ordered Pt<sub>2</sub>Ge<sub>0.5</sub>Si<sub>0.5</sub> (space group P-6m2, No. 187) was studied in MACE-MPA-0 (machine-learned potential) (remark: without LO-TO splitting), where its highest phonon wavenumber at q = 0 (without LO–TO splitting) equals 252 1/cm. Within MEAM (force field), titanium nitride (under biaxial strain of +0.75% in the (110) plane) (remark: without LO-TO splitting) is found to have a highest phonon wavenumber at q = 0 (without LO–TO splitting) of 544 1/cm. Within LDA, ZrCoP (space group F-43m, No. 216) (remark: without LO-TO splitting) is found to have a highest phonon wavenumber at q = 0 (without LO–TO splitting) of 311 1/cm. Ta<sub>2</sub>MoHg (space group Fm-3m, No. 225) was studied in r2SCAN (remark: without LO-TO splitting), where its highest phonon wavenumber at q = 0 (without LO–TO splitting) equals 197 1/cm. ZrCo<sub>3</sub>B<sub>2</sub> (space group P6/mmm, No. 191) (uniaxial [11-20] strain of +2%) was studied in r2SCAN (remark: without LO-TO splitting), where its highest phonon wavenumber at q = 0 (without LO–TO splitting) equals 661 1/cm. ordered In<sub>0.5</sub>Ga<sub>0.5</sub>Se (space group P-6m2, No. 187) was studied in SevenNet-0+D3(BJ) (machine-learned potential) (remark: without LO-TO splitting), where its highest phonon wavenumber at q = 0 (without LO–TO splitting) equals 265 1/cm. Within r2SCAN, AlGa2As3 (space group P3m1) (remark: without LO-TO splitting) is found to have a highest phonon wavenumber at q = 0 (without LO–TO splitting) of 371 1/cm. GaAlAsSb (space group P3m1, No. 156) (under biaxial strain of -2% in the (0001) plane) was studied in PBEsol (remark: without LO-TO splitting), where its highest phonon wavenumber at q = 0 (without LO–TO splitting) equals 342 1/cm. Al2SeS (space group P-6m2) (+2.25% biaxial strain in the (0001) plane, other dimensions held) was studied in PBE+D3(BJ) (remark: without LO-TO splitting), where its highest phonon wavenumber at q = 0 (without LO–TO splitting) equals 469 1/cm. Within PET-MAD-S 1.6 (machine-learned potential), Li<sub>3</sub>Au (space group Fm-3m, No. 225) (remark: without LO-TO splitting) is found to have a highest phonon wavenumber at q = 0 (without LO–TO splitting) of 384 1/cm. Tl<sub>2</sub>LiFeF<sub>6</sub> (space group P-3m1, No. 164) was studied in PBE (remark: without LO-TO splitting), where its highest phonon wavenumber at q = 0 (without LO–TO splitting) equals 542 1/cm. Within MACE-MPA-0 (machine-learned potential), BaSrPb<sub>2</sub>O<sub>6</sub> (space group Imm2, No. 44) (remark: without LO-TO splitting) is found to have a highest phonon wavenumber at q = 0 (without LO–TO splitting) of 606 1/cm. Within GFN1-xTB (tight binding), B20 cobalt monosilicide ((001) biaxial strain, ε<sub>∥</sub> = -3%, ε<sub>⊥</sub> = 0) (remark: without LO-TO splitting) is found to have a highest phonon wavenumber at q = 0 (without LO–TO splitting) of 492 1/cm. As measured, unstrained CoSi (B20 cubic, P213) has a highest zone-centre phonon of 423.4 cm⁻¹ (single crystal, 40 K, inelastic neutron scattering). lithium fluoride (uniaxial [001] strain of +0.8%) was studied in LDA (remark: without LO-TO splitting), where its highest phonon wavenumber at q = 0 (without LO–TO splitting) equals 357 1/cm. In the lab, unstrained LiF (Fm-3m) shows a highest zone-centre phonon of 305.2 cm⁻¹. Within PBEsol, ordered Al<sub>0.75</sub>In<sub>0.25</sub> (space group I4/mmm, No. 139) (under biaxial strain of +1% in the (001) plane) (remark: doubtful: the k-mesh, or the interpolation on it, may be too coarse; without LO-TO splitting) is found to have a highest phonon wavenumber at q = 0 (without LO–TO splitting) of 256 1/cm. Within PET-OMat-S (machine-learned potential), CrFeZn2 (space group P4/mmm) (remark: not the ground state; without LO-TO splitting) is found to have a highest phonon wavenumber at q = 0 (without LO–TO splitting) of 241 1/cm. Within MACE-MPA-0 (machine-learned potential), BiPb<sub>2</sub>NbO<sub>6</sub> (space group P4/mmm, No. 123) (remark: without LO-TO splitting) is found to have a highest phonon wavenumber at q = 0 (without LO–TO splitting) of 690 1/cm. Within PET-OMat-S (machine-learned potential), rhombohedral germanium telluride (under biaxial strain of -1.5% in the (0001) plane) (remark: without LO-TO splitting) is found to have a highest phonon wavenumber at q = 0 (without LO–TO splitting) of 157 1/cm. When unstrained GeTe (rhombohedral, R3m) is measured, the highest zone-centre phonon is 122 cm⁻¹ (A1 mode, Raman). Within r2SCAN, Sc<sub>2</sub>BN<sub>3</sub> (space group P-3m1, No. 164) (remark: without LO-TO splitting) is found to have a highest phonon wavenumber at q = 0 (without LO–TO splitting) of 766 1/cm. Within LDA, Y<sub>2</sub>InGaS<sub>6</sub> (space group P-6m2, No. 187) (remark: without LO-TO splitting) is found to have a highest phonon wavenumber at q = 0 (without LO–TO splitting) of 369 1/cm. BePd (space group Pm-3m) (on the lattice of BeNi) was studied in PBE (remark: without LO-TO splitting), where its highest phonon wavenumber at q = 0 (without LO–TO splitting) equals 560 1/cm. A 2D form of rhenium ditelluride (in the WTe<sub>2</sub> lattice) was studied in CHGNet 0.3.0 (machine-learned potential) (remark: without LO-TO splitting), where its highest phonon wavenumber at q = 0 (without LO–TO splitting) equals 188 1/cm. ordered Ag<sub>3</sub>P<sub>0.5</sub>As<sub>0.5</sub> (space group P4/mmm, No. 123) was studied in PET-OMAD-S (machine-learned potential) (remark: without LO-TO splitting), where its highest phonon wavenumber at q = 0 (without LO–TO splitting) equals 163 1/cm. Within optB88-vdW, 1T-HfS2 (space group P-3m1) (remark: without LO-TO splitting) is found to have a highest phonon wavenumber at q = 0 (without LO–TO splitting) of 329 1/cm. Measurements on HfS2 (P-3m1) find a highest zone-centre phonon of 337.4 cm⁻¹ (1T, single crystal, 300 K, Raman scattering).